C44: theory against experiment

bcc Fe (Im-3m). Measurements give 114 GPa (single crystal, 300 K), 116 GPa (α (ferrite), single crystal) and 121.9 GPa (measured constants extrapolated to 0 K). Calculations give 98.75 GPa with DFT (PBE), 94.2 GPa with r²SCANh, 129.8 GPa with MACE-MPA-0 (machine-learned potential), 84.73 GPa with revPBE, 151.6 GPa with DFT (LDA), 113.6 GPa with rev-vdW-DF2, 127.1 GPa with DFT (PBEsol) and 100.2 GPa with SevenNet-l3i5 (machine-learned potential).

cubic perovskite CsCdF3. Measurements give 25 GPa (elastic wave velocities). Calculations give 20.61 GPa with PBE+U, 20.08 GPa with SevenNet-0 (machine-learned potential), 20.6 GPa with PET-OMat-S (machine-learned potential), 20.54 GPa with PET-OMAD-S (machine-learned potential), 21.19 GPa with DFT (PBEsol), 23.05 GPa with PET-MAD-S 1.6 (machine-learned potential), 23.27 GPa with DFT (r2SCAN) and 20.32 GPa with DFT (PBE).

zinc-blende GaSb. Experiment gives 43.3 GPa (zincblende, single crystal) and 42 GPa (single crystal). Calculations give 38.62 GPa with DFT (PBEsol), 35.83 GPa with DFT (PBE), 42.35 GPa with DFT (LDA), 46.5 GPa with PBE0, 39.22 GPa with PET-OMat-S+D3(BJ) (machine-learned potential), 35 GPa with RPBE, 45.7 GPa with hybrid DFT (HSE06) and 39.49 GPa with DFT (r2SCAN).

langasite-type Ca3Ga3TaSi2O14. Measurements give 41.5 GPa (impedance and pulse-echo), 39.02 GPa (4.2 K, ultrasonic pulse-echo) and 41.7 GPa (296 K, at constant electric field). Calculations give 28.5 GPa with rev-vdW-DF2, 23.1 GPa with DFT (PBEsol), 27.9 GPa with DFT (LDA), 15.3 GPa with AM05, 32.6 GPa with DFT (r2SCAN), 14.7 GPa with vdW-DF2, 35.1 GPa with r²SCAN+D4 and 36.4 GPa with r²SCAN+D3.

ceria (CeO2) (Fm-3m). In the lab it is 60 GPa (fluorite, single crystal, 298 K). Calculations give 57.1 GPa with AM05, 55.7 GPa with PBE0, 59.31 GPa with DFT (PBEsol), 67.71 GPa with DFT (LDA), 52.1 GPa with rVV10, 55.19 GPa with DFT (r2SCAN), 55.7 GPa with hybrid DFT (HSE06) and 44.79 GPa with DFT (PBE).

α-quartz SiO2 (P3121). In the lab it is 57.3 GPa (α-quartz, single crystal). Calculations give 49.43 GPa with rigid-ion Morse (force field), 58.35 GPa with DFT (r2SCAN), 43.4 GPa with CHGNet 0.3.0 (machine-learned potential), 58.01 GPa with rev-vdW-DF2, 52.48 GPa with DFT (PBEsol), 54.1 GPa with PET-OMat-S (machine-learned potential), 52.09 GPa with DFT (PBE) and 57.33 GPa with PBE+D3(BJ).

akermanite Ca2MgSi2O7. In the lab it is 30 GPa (295 K, piezoelectric resonance). Calculations give 23.3 GPa with hybrid DFT (HSE06), 19.3 GPa with DFT (PBE), 23.1 GPa with DFT (PBEsol), 23.7 GPa with PBE0, 31.3 GPa with r²SCAN+D3, 27 GPa with vdW-DF-cx, 28.5 GPa with DFT (r2SCAN) and 31.6 GPa with r²SCAN+rVV10.

scheelite-type CaMoO4 (I41/a). Measurements give 36.9 GPa (tetragonal 4/m, single crystal). Calculations give 34.9 GPa with MS2, 30.1 GPa with DFT (PBE), 33.8 GPa with hybrid DFT (HSE06), 25.8 GPa with revPBE, 30.8 GPa with AM05, 35.7 GPa with DFT (LDA), 37.69 GPa with DFT (r2SCAN) and 34.2 GPa with PBE0.